DFT results

We ran r2SCAN+U on Rb2LiFeF6 in P4/mmm and found that its calculated minimum vertical gap between the valence and conduction bands is 3.03 eV.
When Ni3Mg2Ge in R-3m is calculated with DFT-r2SCAN, the G is 73 GPa and the Young's modulus of elasticity is 186 GPa.
When zirconium nitride fluoride in Pmmn is calculated with rev-vdW-DF2, the volume is 13 Å³ per atom.
When Cu3PdO4 in C2/c is calculated with DFT-r2SCAN, the largest site-resolved magnetic moment is 0.61 μB, the saturation magnetisation μ_0M_s is 0.13 T and the ferromagnetic stabilization energy relative to the lowest competing magnetic order is -33.5 meV per magnetic atom.
We ran DFT-r2SCAN on TiMgBaO4 in P63 and found that its calculated E_gap is 4.8 eV.
We ran r2SCAN+rVV10 on orthorhombic Ga2Se3 in Imm2 and found that its bulk modulus is 38 GPa. When Ga2Se3 (Cc) is measured, the bulk modulus is 51 GPa (powder, high-pressure X-ray diffraction).
When half-Heusler CaLiAs is calculated with r2SCAN+rVV10, the net magnetic moment μ is 0.0 μB/atom.
We ran DFT-HSE06 on TaKB2O6 in Pmn21 and found that its net magnetic moment μ is 0.0 μB/atom.
When Na3Mg2C2N13 in C2/m is calculated with r2SCAN+rVV10, the volume is 12 Å³ per atom.
We ran PBEsol+DMFT at 1200 K, paramagnetic on rutile niobium(IV) oxide (double counting: following, kelvin: 1200) and found that its calculated paramagnetic-phase band gap from dynamical mean-field theory is 0.0 eV, its m*/m_DFT from DMFT is 1.2, its γ_DMFT per f.u. is 4.3 mJ/(mol K²), its maximum single-axis long-lived local moment of the paramagnetic phase from DMFT is 0.3 μB and its maximum instantaneous local moment along a single axis (DMFT) is 1.44 μB. In the lab, NbO2 (I41/a) shows a band gap of 0.88 eV.
When KLiSi2O5 in P21 is calculated with r2SCAN+rVV10, the theoretical density is 2.63 g/cm³, the energy relative to competing phases is -9 meV atom⁻¹ and the atomisation energy per atom is 5.77 eV per atom.
We ran DFT-PBE on CeNaS2 in R-3m and found that its theoretical density is 3.77 g/cm³, its energy relative to competing phases is -74 meV atom⁻¹ and its atomisation energy per atom is 4.66 eV per atom.
We ran DFT-r2SCAN on Ga2Mn2LiAs4 in C2 and found that its volume is 22 Å³ per atom.
We ran r2SCAN+rVV10 on ZnFeGe in P4/nmm and found that its volume is 14 Å³ per atom.
We ran r2SCAN+U on Mn2SrBaO6 in P-6m2 and found that its net magnetic moment μ is 0.0 μB/atom.
We ran DFT-PBE on In2Au in R-3m and found that its theoretical density is 9.01 g/cm³, its energy relative to competing phases is 108 meV atom⁻¹, its atomisation energy per atom is 2.69 eV per atom and its Fermi-level density of states is 0.31 per eV per atom. Experiment gives In2Au (Fm-3m) a density of 10.3 g/cm³.